Calculated properties

tetragonal AgCuIn4 (space group I422, No. 97) by PET-MAD-S 1.6 (machine-learned potential) -> ΔE_f -0.01 eV/atom
trigonal InGaAlP3 (space group P3m1, No. 156) by DFT-PBE -> theoretical maximum gap around the Fermi energy 1.145 eV, theoretical highest occupied to lowest unoccupied eigenvalue gap 1.145 eV
rhombohedral Mg3ZnO4 (space group R-3m, No. 166), (11-20) slab, 6.0 Å thick by DFT-HSE06 -> ionisation energy 5.80 eV
monoclinic Cd4HgS5 (space group Cm, No. 8), neutral point defect v_S (site 3 of 5), 30-atom host supercell, chemical potentials taken from the elemental phases by DFT-PBE -> formation enthalpy 1.88 eV
In5P3As2 (space group Cm) by DFT-PBE -> theoretical energy band gap 0.00 eV; vs experimental value: In5P3As2 (alloy, F-43m): band gap 0.93 eV (film, 4 K, photoluminescence)
γ-lithium aluminate, point defect Na_Li, substituted fraction x = 1/8 by DFT-PBEsol -> energy of substitution 1.02 eV
orthorhombic Th2SiGe (space group Pmc2_1, No. 26), (010) slab, 17.6 Å thick by r2SCAN+rVV10 -> surface energy per unit area 1.71 J/m²
tetragonal Li8PNH2 (space group I-4, No. 82) by vdW-DF2 -> conduction-band effective mass 0.49 m0
Pb2NbTiO6 (space group Pmm2) by DFT-PBEsol -> D(E) averaged from about 0.4 eV below to about 0.4 eV above E_F 0.250 states/eV per atom
rhombohedral Ga2SeS (space group R3m, No. 160) by r2SCAN+rVV10 -> theoretical minimum direct band gap 1.578 eV
wurtzite mercury selenide (space group P6_3mc, No. 186), (11-20) slab, 8.9 Å thick by DFT-HSE06 -> theoretical minimum direct band gap 1.544 eV; vs experimental value: bulk HgSe (F-43m): band gap 0.0 eV (zero-gap material)
tetragonal AgAuSn (space group I4mm, No. 107) by PET-OMat-S (machine-learned potential) -> ΔE_f -0.08 eV/atom